Formula, Symmetry, Case, measured, Functional, Remark, Cell volume per atom [Å^3/atom]
Ga2Ba3Ge2, "Immm, orthorhombic", -, -, DFT-r2SCAN, -, 31.2
ZnNi2Co, "P4mm, tetragonal", -, -, DFT-HSE06, doubtful, 12.2
SnTi3, "Pm-3m, cubic", biaxially strained by -1.6% in the (001) plane, -, DFT (LDA), -, 16.7
CoLa2O4, "Cmce, orthorhombic", nonmagnetic calculation, CoLa2O4 (Cmce): volume 13.50 Å³/atom (diffraction), DFT-PBEsol, -, 12.7
ordered Ca3Mo0.5W0.5O6, "R-3, rhombohedral", -, -, DFT-PBEsol, -, 13.7
Tl2WOF5, "I4mm, tetragonal", -, -, DFT-r2SCAN, -, 18.2
TiPtSi, P-62m, -, -, DFT-PBEsol, -, 14.6
SnMgSi2O6, "R-3, rhombohedral", "R3 configuration, 25% heteroatomic pairs", -, rev-vdW-DF2, -, 11.4
Fe7Ni, Pmmm, -, -, DFT-HSE06, -, 12.2
SnCoO3, "R-3, rhombohedral", -3% [0001] uniaxial strain, -, PET-OMat-S (machine-learned potential), -, 11.6
SnCuNi2, "Fm-3m, cubic", biaxially strained by -2% in the (111) plane, unstrained SnCuNi2 (Fm-3m): volume 13.05 Å³/atom (diffraction), CHGNet 0.3.0 (machine-learned potential), -, 13.1
SiC, "I-4, tetragonal", -, SiC (R3m): volume 10.36 Å³/atom (diffraction), PET-OMAD-S (machine-learned potential), -, 10.7